First-principles data

InGaAl3Sb5 (Cm), -0.8% biaxial strain in the (001) plane; GAM; average volume per atom 32 Å^3/atom
ordered K0.5Na0.5AlGe (#99), at a pressure of 4 GPa; DFT (PBEsol); a 4.125 Å; c-axis lattice parameter 7.440 Å; ρ 3.427 g/cm3; mean nearest-neighbour (NN) spacing 2.760 Å; distance from aluminum to the closest atom in its first coordination shell 2.580 Å; largest Al–ligand distance in the first coordination shell 2.582 Å
K2NaLaF6 (I4/m), -1.5% biaxial strain in the (001) plane; DFT (r2SCAN) (remark: doubtful); hole effective mass mh* harmonically averaged over directions 3.417 mₑ
Ba2PdNiSb2 (#187), (0001) in-plane biaxial strain of +2.4%; HISS (remark: doubtful: the cells may be in different spin or electronic states, so their differences needn't come from the stated change); magnetization M 0.2 μB/atom
ordered Mg0.5Zn1.5SnO3 (#99); rev-vdW-DF2; formation enthalpy -1.5 eV atom⁻¹
TaNb2Ni2Al7 (Cm), at 16 GPa; rMS-RPBEl; DOS within ~0.4 eV of EF 0.541 states/eV per atom
AuMnS2 (P2/c); DFT (LDA); DOS within ~0.2 eV of EF 0.377 states/eV per atom; spin polarization P close to the Fermi level -80.55 %; maximum atom-resolved spin moment 1.929 μ_B
Sr3As2 (#71); TASK; hole effective mass mh* harmonically averaged over directions 0.810 mₑ
Sn2H2Cl4 (P21/c), +1% biaxial strain in the (001) plane; r²SCAN+rVV10; computed electronic band gap 3.7 eV
scheelite YNbO4; B3PW91; computed electronic band gap 5.7 eV; vs observed: YNbO4 (monoclinic fergusonite, C2/c): band gap 4.56 eV (powder, 300 K, diffuse reflectance)
TaNiPd (#59); DFT (PBEsol); formation enthalpy -0.4 eV atom⁻¹
Sc3CoPt2 (P4/mmm), -1.5% biaxial strain in the (001) plane; r²SCAN+SOC; DOS within ~0.2 eV of EF 0.513 states/eV per atom; maximum absolute local orbital moment 0.042 μ_B
C3H9Br2IO (C2/c); hybrid DFT (HSE06) (remark: doubtful: the k-points may have missed a band edge, or a crossing of bands); computed electronic band gap 3.6 eV
GeCl3 (#148), at a pressure of 3 GPa; rev-vdW-DF2; computed electronic band gap 3.2 eV
GdSH (#129); DFT (r2SCAN); magnetization M 2.3 μB/atom
Ni2CoCuSn4 (#164); SevenNet-l3i5 (machine-learned potential); average volume per atom 18 Å^3/atom
MnCo2B4 (#71), up-up-down-down spin configuration; rMS-RPBEl; computed electronic band gap 0.0 eV
CaMn2Sb2 (P-3m1); DFT (PBEsol) (remark: not the ground state; doubtful); a 4.187 Å; c-axis lattice parameter 7.574 Å; vs observed: a = 4.52, c = 7.456 Å (single crystal, 120 K, single-crystal XRD)
Nb7Ge (#139), under uniaxial strain of +1.5% in the [110] direction; DFT (r2SCAN); average transverse strain -0.581 %
Sc6PtSe2 (#189); PET-OMAD-S (machine-learned potential); formation enthalpy -1.0 eV atom⁻¹
SrVCoP2 (#119); DFT (LDA); magnetization M 0.1 μB/atom
Mg2Ge3 (#12); hybrid DFT (HSE06); average volume per atom 19 Å^3/atom
Pd2InTe (#187); DFT (PBEsol); bulk modulus K 115 GPa
Mo3Zn (Pm-3n); DFT (r2SCAN); Hill-averaged Poisson ratio 0.302; polycrystalline longitudinal elastic wave velocity vl 6.256 km/s; S-wave velocity of the polycrystalline material 3.330 km/s; Debye temperature (elastic) 449.5 K
CSi5 (#13); hybrid DFT (HSE06); computed electronic band gap 0.3 eV
As2TeSeBr2 (Pm); DFT (PBEsol) (remark: doubtful: it includes the strain energy of another functional's geometry); formation enthalpy -0.3 eV atom⁻¹
TaPtS2Se2 (#6); rev-vdW-DF2; formation enthalpy -0.6 eV atom⁻¹
TaPd7 (#139), (110) in-plane biaxial strain of +1.5%; TM; DOS within ~0.2 eV of EF 0.464 states/eV per atom
Pd2AuCuSn4 (#164); MACE-MPA-0 (machine-learned potential); Voigt–Reuss–Hill shear modulus 21.38 GPa; VRH Young's modulus 58.98 GPa; single-crystal elastic constant C11 100.3 GPa; single-crystal elastic constant C12 78.82 GPa; single-crystal elastic constant C13 56.56 GPa; single-crystal elastic constant C33 150.3 GPa
CaC2 (P-1), started as P-1 (form 1); DFT (PBEsol); formation enthalpy 0.1 eV atom⁻¹; vs observed: CaC2 (C11, I4/mmm): formation enthalpy -59.8 kJ/mol, or -0.207 eV/atom (298 K)
KTlMnSnI6 (R3), on the lattice of TlAgMnSnI6; hybrid DFT (HSE06); maximum atom-resolved spin moment 4.522 μ_B
Mg2VSb3 (#63); SCAN (remark: doubtful: it includes the strain energy of another functional's geometry); formation enthalpy 0.0 eV atom⁻¹